Simulation summary

* GaAl2AsS3 (Pmm2): r²SCAN+rVV10 volume per atom 22.1 Å³/atom
* monoclinic IrPdP₆ (#12): r2SCAN volume per atom 16.6 Å³/atom
* tetragonal SrPtAl₄Si₂ (#123): PBEsol volume per atom 18.4 Å³/atom
* tetragonal Rh₂FeIn (#123): r2SCAN volume per atom 14.9 Å³/atom
* RbNaMg2F6 (R3): PBEsol volume per atom 12.7 Å³/atom
* trigonal BiO (#164): r²SCAN+rVV10 volume per atom 20.3 Å³/atom
* orthorhombic CsCuO₂ (#63): r2SCAN volume per atom 21.9 Å³/atom [experiment: volume = 21.59 Å³/atom (diffraction)]
* Ba2Ag3Ge5 (P-4m2): r2SCAN volume per atom 23.1 Å³/atom
* orthorhombic NaCa₂AgAs₂ (#26): HSE06 volume per atom 22.9 Å³/atom
* tetragonal ScZr₂Sn (#123): r2SCAN volume per atom 22.2 Å³/atom
* tetragonal CuAlTe₂ (#115): r2SCAN volume per atom 27.4 Å³/atom
* cubic YRh₃C (#221): r2SCAN volume per atom 14.3 Å³/atom
* hexagonal YAlGe (#194): r2SCAN volume per atom 20.8 Å³/atom [experiment: YAlGe (Cmcm): volume = 20.31 Å³/atom (diffraction)]
* hexagonal NaSrP (#189): r²SCAN+rVV10 volume per atom 25.0 Å³/atom
* tetragonal SrCuAl₂Si (#107): r2SCAN volume per atom 19.0 Å³/atom
* Ga2S3 (Cm): r2SCAN volume per atom 22.4 Å³/atom [experiment: Ga2S3 (Cc): volume = 21.34 Å³/atom (294 K, diffraction)]